DFT results

compound	symmetry	system	functional	remark	result	experimental value
RbTlIn₂Cl₄	P2/m	+1.2% (010) biaxial strain	OFR2	-	computed minimum vertical band gap 2.062 eV	-
B2 ScPt	Pm-3m	-	DFT (PBEsol)	-	DOS near EF (about ±0.4 eV) 0.642 states/eV per atom; GH 44.58 GPa; modulus of elasticity (Hill average) 121.8 GPa; maximum zone-centre phonon frequency ω_max of the modelled cell 232.1 1/cm; ν_VRH 0.366; polycrystalline longitudinal elastic wave velocity vl 4.287 km/s	-
MoW₃O₈	Pm-3m	-	HISS	-	atomic volume 9.8 A^3/atom	-
TiPtSi	F-43m	-0.5% (001) biaxial strain	GLLB-SC	-	computed minimum vertical band gap 2.357 eV	-
LiZrIn6	P4/mmm	-	PET-MAD-S 1.6 (machine-learned potential)	-	formation energy from the elements -0.28 eV atom⁻¹	-
SrLa2AlN	P4/mmm	-	r²SCAN+D4	-	formation energy from the elements -0.77 eV atom⁻¹	-
Ca₃Mg	Pm-3m	-	r²SCAN+SOC	-	DOS near EF (about ±0.2 eV) 1.056 states/eV per atom	-
Ti3Cu	I4/mmm	-	HISS	-	DOS near EF (about ±0.2 eV) 0.880 states/eV per atom; avg. Fermi velocity vF 2.711 10⁵ m/s	-
Hf₃TiP₄	P3m1	-	HSE06 hybrid DFT	-	atomic volume 17.2 A^3/atom	-
rock-salt SnSe	Fm-3m	-	SCAN+rVV10	-	atomic volume 27.0 A^3/atom	volume 27.27 Å³/atom (diffraction)
La₄Ga₄SeS	C2/m	-	SevenNet-l3i5 (machine-learned potential)	-	formation energy from the elements -1.28 eV atom⁻¹	-
TaTiW2	Imm2	-	r2SCAN meta-GGA	-	formation energy from the elements -0.06 eV atom⁻¹	-
Zr₂N₂Se	P6₃/mmc	at p = 4 GPa	DFT-LDA	-	computed band gap Eg 0.27 eV	-
K₂CdZrO₄	I-4	-	DFT (PBEsol)	without LO-TO splitting	ω_max(Γ) 710 1/cm	-
SrCuAlSi2	I-4m2	-	v2-sregTM	-	DOS near EF (about ±0.2 eV) 0.249 states/eV per atom	-
Pd₂Cu₂Zn	I4/mmm	-	r2SCAN meta-GGA	without LO-TO splitting	ω_max(Γ) 222 1/cm	-
Pb3ZnS2Te2	R3m	-	r2SCAN meta-GGA	doubtful	directionally averaged hole effective mass (harmonic mean) 0.355 m_0	-
MgSb2	Pna21	-	PET-OMat-S (machine-learned potential)	-	atomic volume 36.8 A^3/atom	-
Sr4Li3AgAs4	Imm2	-	PET-MAD-S 1.6 (machine-learned potential)	-	GH 35.42 GPa; modulus of elasticity (Hill average) 84.32 GPa; maximum zone-centre phonon frequency ω_max of the modelled cell 416.5 1/cm; ν_VRH 0.190; polycrystalline longitudinal elastic wave velocity vl 4.546 km/s; vt (polycrystal) 2.812 km/s	-
CaAg2S2	I4/mmm	-	r2SCAN meta-GGA	-	electron band mass 0.19 m_0	-
La₃GaIn₂	P4/mmm	-	BEEF-vdW	-	atomic volume 30.1 A^3/atom	-
GaAl2As3	I-4m2	-	r2SCAN meta-GGA	-	D_calc 4.223 g/cc; average nearest-neighbor distance 2.455 Å; unit-cell parameter a 4.016 Å; lattice constant c 16.99 Å; average of the 4 shortest interatomic distances from the As site 2.457 Å	-
MgZnTiSnO6	R3	-	r2SCAN meta-GGA	-	D_calc 5.386 g/cc; average nearest-neighbor distance 1.955 Å; unit-cell parameter a 5.181 Å; lattice constant c 14.01 Å; average distance d_avg from Zn to the 3 nearest atoms 1.983 Å; average distance d_avg from Mg to the 3 nearest atoms 2.091 Å	-
Pd₄Cu₂InSn	Cmmm	-	optB88-vdW	-	atomic volume 15.7 A^3/atom	-
Cu3Au-type Pt₃In	-	-	HSE06 hybrid DFT	-	lowest zone-centre optic mode frequency (negative when imaginary) 105.2 1/cm	-
Li₂Cu	I4/mmm	with the lattice vectors of Ag₂Cu	HSE06 hybrid DFT	-	computed band gap Eg 0.00 eV	-
CaZrIr₂	P4/mmm	-3% (001) biaxial strain	r2SCAN meta-GGA	doubtful	avg. Fermi velocity vF 7.462 10⁵ m/s	-
TiNi4Cu	F-43m	on the lattice of ScNi4Cu	LDA (VWN)	-	computed band gap Eg 0.00 eV	-
Li₂RaGeSe₄	I-42m	-0.8% (001) biaxial strain	r2SCAN meta-GGA	without LO-TO splitting	ω_max(Γ) 298 1/cm	-
B₂AsSb	R3m	+2.4% (0001) biaxial strain	DFT (PBEsol)	-	computed minimum vertical band gap 0.997 eV	-
In5P2As2Sb	I-4m2	-	r2SCAN meta-GGA	-	computed minimum vertical band gap 0.162 eV	-
IrCuZn₄	P4/mmm	-	BLYP	-	computed band gap Eg 0.00 eV	-